Compound  Space group  Case  Theory  Remark  Highest-frequency Γ mode without LO–TO splitting [cm^-1]  observed
LaCa  P4/mmm  -  GGA-PBE  without LO-TO splitting  146  -
rhombohedral ordered Ge<sub>0.75</sub>Si<sub>0.25</sub>  R3m  biaxial ε<sub>∥</sub> = +2.4%, (11-20) plane  GFN1-xTB (tight binding)  without LO-TO splitting  310  -
TiRuFe2O6  R3  -  PET-OMat-S (machine-learned potential)  without LO-TO splitting  653  -
tetragonal Sr<sub>2</sub>ZrNbO<sub>6</sub>  P4/mmm  -  MACE-MPA-0 (machine-learned potential)  without LO-TO splitting  653  -
GaS  -  2D slab  PET-OMat-S+D3(BJ) (machine-learned potential)  without LO-TO splitting  355  -
B4 MgO  -  -  PET-OMat-S (machine-learned potential)  without LO-TO splitting  516  MgO (rocksalt, Fm-3m): highest zone-centre phonon = 396.5 cm⁻¹ (single crystal, 295 K, infrared reflectance)
tetragonal HfGeSi<sub>2</sub>O<sub>8</sub>  I-4m2  -  SevenNet-0 (machine-learned potential)  without LO-TO splitting  1026  -
CdZnSeTe  R3m  on the lattice of MgZnSeTe  GGA-PBEsol  without LO-TO splitting  217  -
ZrTi3Si4  Pmmm  -  PET-OMAD-S (machine-learned potential)  without LO-TO splitting  374  -
trigonal NiZnInAs  P3m1  -  GGA-PBE  without LO-TO splitting  227  -
rhombohedral Mg<sub>2</sub>Zn<sub>3</sub>SeTe<sub>4</sub>  R3m  -  PET-OMAD-S+D3(BJ) (machine-learned potential)  without LO-TO splitting  328  -
hexagonal ordered Na<sub>0.5</sub>Li<sub>0.5</sub>S  P6<sub>3</sub>/mmc  -  LDA  without LO-TO splitting  482  -